Computed values

GGA-PBEsol gives a neutral missing silicon atom (v_Si) (next to 4 Si) in GeSi (I-4m2) (under -0.8% of biaxial strain in the (001) plane, 30-atom cell) an avg. 1NN radial relaxation around the defect (+ outward, − inward) of -0.470 Å and a largest displacement of a host atom of 0.480 Å. GGA-PBE predicts that C4CrNb5TiW (Pm) (remark: doubtful: it includes the strain energy of another functional's geometry) has an energy relative to the composition-weighted average of TiNb5W2C4 and TiNb5Cr2C4 in their Pm forms of 7.434 meV/atom. r²SCAN gives the (11-20) surface plane of AlAsInSb (P3m1) (13.0 Å film) an IP of 5.14 eV. HSE gives cobalt(II) aluminate (Fd-3m) (remark: doubtful) a computed largest Eg near the Fermi energy of 5.118 eV. As measured, CoAl2O4 (Fd-3m) has a band gap of 3.9 eV (powder, nanostructure, diffuse reflectance). GGA-PBEsol predicts that the (010) surface plane of Si4TaW (Cmmm) (4.0 Å film) has a mean nearest-neighbour (NN) spacing of 2.500 Å, a film thickness (nucleus to nucleus) of 2.455 Å and a shortest interatomic distance of 2.455 Å. GGA-PBEsol gives a neutral antimony antisite on the gallium site (Sb_Ga) (next to 1 P and 3 Sb) in GaIn2P2Sb (P3m1) (36-atom cell) a computed highest occupied to lowest unoccupied eigenvalue gap of 0.000 eV. LDA gives CdO4SiZn (I2_12_12_1) a computed band gap of 2.09 eV. PBE+D3(BJ) predicts that a 2D sheet of GaSbSe2Te (R3m) (1 layer) has a cleaving energy of 0.48 J/m2. GGA-PBEsol predicts that the (010) surface of M-YTaO4 (C2/c) (16.6 Å film) has an IP of 6.97 eV. GGA-PBE gives Ta substituting for Zr in ZrO2 (P42/nmc) (12.5% Ta) a computed largest Eg near the Fermi energy of 3.921 eV and a computed highest occupied to lowest unoccupied eigenvalue gap of 0.000 eV. As measured, undoped ZrO2 (tetragonal, P42/nmc) has a band gap of 5.8 eV. GGA-PBEsol predicts that a sheet of Bi4Sb2Te6S3 has an E_f of -0.18 eV atom⁻¹. HSE06@PBE gives a 2D sheet of tin(IV) oxide (P6_3mc) (5 layers) a computed band gap of 3.41 eV. Experimentally, bulk SnO2 (P42/mnm) has a band gap of 3.6 eV (300 K, optical). GGA-PBEsol predicts that Ge2HfO8Zr (I-4m2) has a volume of 11.6 Å3/atom. SevenNet-0 (machine-learned potential) predicts that AlHf2N6TiZr2 (C2) has a bulk modulus B of 266 GPa. GGA-PBE predicts that the (11-20) surface of PtNiAl3 (P3m1) (8.3 Å film) has a surface energy per unit area of 1.49 J/m2. LDA gives Cl6LaY (P-6) (remark: doubtful) a mh* (harmonic average over directions) of 1.745 m_e.